Calculated properties

beta-Sn₃N₄ | PBEsol | incompressibility: 114 GPa [measured: Sn3N4 (γ, spinel, Fd-3m): bulk modulus = 149 GPa (equation of state)]
MoFe2Al (space group Fm-3m) | revPBE (remark: not the ground state) | incompressibility: 215 GPa
HfCrTaN₃ (space group P3m1) | PET-OMat-S (machine-learned potential) | incompressibility: 264 GPa
RbF (space group F-43m) | PBE+D3(BJ) | incompressibility: 19 GPa [measured: RbF (rock salt, Fm-3m): bulk modulus = 27.72 GPa (295 K, adiabatic, from single-crystal constants, ultrasonic pulse)]
W₆PtAl (space group P-4m2) | EAM (force field) | incompressibility: 284 GPa
cubic BAs | LDA | incompressibility: 148 GPa [measured: bulk modulus = 148 GPa (zinc blende)]
GaAlPSb (space group P3m1) | PBE | incompressibility: 60 GPa
TiCoCu₂ (space group P4mm) | PBEsol | incompressibility: 175 GPa